Crystal; Space group; System; experiment; Theory; Remark; E_vac − EF [eV]
tetragonal WP; I41md; (110) face, 4.5 Å thick film; -; GGA-PBEsol; -; 4.9
orthorhombic MoCo2B4; Immm; (001) face, 12.4 Å thick film; -; GGA-PBEsol; -; 5.1
monoclinic NbMoS4; Cm; 2D form, 1 ML; -; PBE+D3(BJ); -; 6.0
tetragonal In2SbBi; P4mm; 2D form, 1 ML; -; PBEsol+D3; -; 4.5
SrRuO3; Pnma; (001) surface, 11.1 Å film; SrRuO3 (Pnma): work function = 5.3 eV; GGA-PBEsol; -; 4.5
monoclinic Ni3Al4; C2/m; (110) face, 7.2 Å thick film; -; rev-vdW-DF2; -; 4.3
epsilon-FeSi; P213; (001) surface, 8.9 Å film; -; GGA-PBE; doubtful; 4.6
cubic Rb2SbCl6; Fm-3m; (111) face, 17.5 Å thick film; -; r²SCAN; -; 5.3
VW; Cmmm; (010) surface, 4.4 Å film; -; LDA; -; 4.9
orthorhombic TiCoSi; Pnma; (001) face, 10.2 Å thick film; -; LDA; -; 3.8
orthorhombic TiNbO4; Cmmm; (100) face, 9.9 Å thick film; -; GGA-PBEsol; -; 4.8
rhombohedral RhPt; R-3m; (11-20) face, 9.5 Å thick film; -; GGA-PBEsol; -; 5.1
MoTe2; P21/m; sheet, 3 layers; MoTe2 (1T' (monoclinic), P21/m): work function = 4.5 eV (film, UPS); rev-vdW-DF2; -; 4.5
Sn2ReWS8; -; 2D form; -; rev-vdW-DF2; -; 5.9
MoSi; P213; (001) surface, 4.8 Å film; -; GGA-PBEsol; -; 4.7
GaS; -; neutral Ga antisite on the S site in a sheet, 36-atom supercell; -; GGA-PBEsol; -; 5.0